formula	symmetry	case	method	remark	result	observed
zirconium manganese germanide (ZrMn6Ge6)	P6/mmm	ferromagnetic alignment	rVV10	-	volume 15 Å³ per atom	ZrMn6Ge6 (P6/mmm): volume = 14.27 Å³/atom (diffraction)
AlSbSSe3	P1	-	MACE-MPA-0+D3(BJ) (machine-learned potential)	doubtful: it relaxed to a cell whose proportions differ from the given one's by over 8%	volume 26 Å³ per atom	-
Ta2Co2SiGe	Pm	on the lattice of Ta2Pt2SiGe	HISS	-	density of states within about 0.2 eV of the Fermi level 0.494 states/eV per atom	-
BaPbHfNbO6	P4/nmm	-	r2SCAN meta-GGA	-	formation energy -3.0 eV per atom	-
Ga2IBr	C2/m	ε_biax = -0.8% in the (001) plane	r²SCAN+D3(BJ)	-	calculated band gap 0.8 eV	-
Mn-Fe-Co-Pd compound MnFe4Co2Pd	P4/mmm	-	r2SCAN meta-GGA	-	volume 12 Å³ per atom	-
Al2PAs	Pmn21	uniaxially strained by -2.4% along [010]	MACE-MPA-0 (machine-learned potential)	-	volume 22 Å³ per atom	-
Ti-Ag-Pt-Al compound TiAgPtAl	I-4m2	-	HSE06 hybrid DFT	-	volume 16 Å³ per atom	-
Ti4IrAu	P4/mmm	-	SevenNet-0 (machine-learned potential)	-	formation energy -0.6 eV per atom	-
strontium lead titanium oxide (Sr3PbTi2O9)	P-3m1	-	r2SCAN meta-GGA	-	onset of strong absorption (10 per μm) 3.594 eV; reflectance at 589 nm 16.76 %; refractive index at 589 nm 2.386; extinction coefficient at 589 nm 0.000; refractive index at 193 nm 1.966; extinction coefficient at 193 nm 1.120	-
YS2 (yttrium disulfide)	P42/mnm	-	MACE-MPA-0 (machine-learned potential)	without LO-TO splitting	highest zone-center phonon 322 cm⁻¹	-
Sc-Ag-Zn-Al compound ScAgZnAl	F-43m	-	r2SCAN meta-GGA	-	density 6.025 g/cm³; mean distance to the nearest neighbour 2.800 Å; lattice constant a 6.466 Å; mean distance from the Ag site to its 8 nearest neighbours 2.800 Å	-